Simulation summary

Crystal & Symmetry & Case & Theory & Remark & Result & measured \\
\hline
Al2CuTi & Fm-3m & - & HSE06 & doubtful: it includes the strain energy of another functional's geometry & heat of formation -0.10 eV per atom & - \\
BeCd2Se4Zn & R3m & - & r2SCAN & - & m_e* 0.13 m_0 & - \\
BaPdSn & P63/mmc & - & HSE06 & - & lowest optical phonon frequency at Γ (imaginary shown as negative) 44.22 cm-1 & - \\
InPO2 & R-3m & - & r2SCAN & - & N(E) within ~0.2 eV of E_F 0.162 states/eV per atom; mean carrier speed at the Fermi energy 9.765 10⁵ m/s & - \\
Br4F4Pb3Sn & Cm & [010] axis strained uniaxially by -0.8% & DD-RSH-CAM+SOC & - & calculated energy gap 3.46 eV & - \\
AlB2-type ScZn2 & - & - & PBEsol & - & mean atomic volume 16.7 Å3/atom & - \\
AgAu2Ga2Lu & P-3m1 & - & MACE-MPA-0 (machine-learned potential) & - & bulk modulus 86 GPa & - \\
As4La2NiPd3 & C222 & - & r2SCAN & - & mean interatomic distance between palladium and its 4 nearest neighbouring atoms 2.540 Å & - \\
BaCu2Ge2Lu & P-3m1 & - & OFR2 & doubtful: it includes the strain energy of another functional's geometry & heat of formation -0.58 eV per atom & - \\
Ni6SnPb & Cmmm & - & TM & - & N(E) within ~0.4 eV of E_F 0.961 states/eV per atom & - \\
AlLaZn3 & I4mm & - & SCAN+rVV10 & - & mean atomic volume 19.2 Å3/atom & - \\
C3Ti2V2 & I4/mmm & - & r2SCAN & - & heat of formation -0.74 eV per atom & - \\
AsBaBe2P & I4mm & - & TM & - & heat of formation -0.71 eV per atom & - \\
Ni2Ti & Cmcm & uniaxial [010] strain of +2%, laterally clamped & SevenNet-0 (machine-learned potential) & - & lowest optical phonon frequency at Γ (imaginary shown as negative) 118.5 cm-1 & - \\
Mg3Te4Zn & P-43m & biaxially strained by +3% in the (111) plane & MS1 & - & mean atomic volume 34.0 Å3/atom & - \\
Ag4As4Au3Cu & I-42m & - & r2SCAN & without LO-TO splitting & highest optical phonon frequency at Γ 194 cm-1 & - \\
Cu3Pd & Pmm2 & - & PBEsol & - & electrical resistivity at 300 K 3.0 μΩ cm & - \\
AlGaN2 & R3m & - & r2SCAN & - & lattice parameter along the a axis 3.137 Å; lattice parameter c 15.37 Å; crystallographic density D_x 4.742 g/cm^3; mean distance to the closest neighbouring atom 1.902 Å; minimum first-shell distance around N 1.883 Å; maximum first-shell bond length around nitrogen 1.961 Å & - \\
CuPdZn4 & C2/m & - & PBEsol & - & calculated energy gap 0.00 eV & - \\
AuInMg2 & P4/mmm & - & mBEEF & - & mean atomic volume 19.2 Å3/atom & - \\
Ga4ScTa2 & I4/mmm & - & MACE-MPA-0 (machine-learned potential) & - & lowest optical phonon frequency at Γ (imaginary shown as negative) 49.47 cm-1 & - \\
Al3BaH3Sn3Sr2 & R3 & - & MACE-MPA-0 (machine-learned potential) & - & mean atomic volume 22.9 Å3/atom & - \\
Al2CuNiPt2Ti2 & P-4m2 & [001] axis strained uniaxially by -3% & LDA & - & calculated energy gap 0.00 eV & - \\
magnesium boron nitride & P4/mmm & biaxially strained by +2% in the (001) plane & TPSSh & - & calculated direct band gap 0.936 eV & - \\
BCaMg2N3 & P63/mmc & biaxially strained by -0.5% in the (0001) plane & HSE06 & - & mean atomic volume 14.2 Å3/atom & - \\
AsGe2Pb2Sb3Sr2 & Cm & - & LDA & doubtful: it includes the strain energy of another functional's geometry & heat of formation -0.36 eV per atom & - \\
NbPt2 & I4/mmm & - & r2SCAN & - & crystallographic density D_x 16.47 g/cm^3; mean distance to the closest neighbouring atom 2.749 Å; lattice parameter along the a axis 3.400 Å; lattice parameter c 8.425 Å; average Nb-site bond length (10 nearest neighbors) 2.782 Å & - \\
RhTa & P21/m & - & PBEsol & - & N(E) within ~0.4 eV of E_F 0.740 states/eV per atom & - \\
CdCs2F6Na & Fm-3m & biaxially strained by +2.4% in the (001) plane & PET-MAD-S 1.6 (machine-learned potential) & - & lowest optical phonon frequency at Γ (imaginary shown as negative) 64.91 cm-1 & - \\
BiCo2Mn & Immm & - & r2SCAN & - & N(E) within ~0.4 eV of E_F 0.360 states/eV per atom; spin polarisation near the Fermi level 33.67 %; maximum phonon frequency at Γ (simulation cell) 221.9 cm-1; max. atomic spin moment m_s 3.737 μB & - \\
cubic Laves phase Co2Yb & - & biaxially strained by +3% in the (001) plane & LDA & doubtful & mean atomic volume 13.1 Å3/atom & unstrained Co2Yb (Fd-3m): volume = 15.04 Å³/atom (diffraction) \\
KO4TaTl2 & Cm & biaxially strained by -1% in the (001) plane & optB86b-vdW & - & calculated direct band gap 3.192 eV & - \\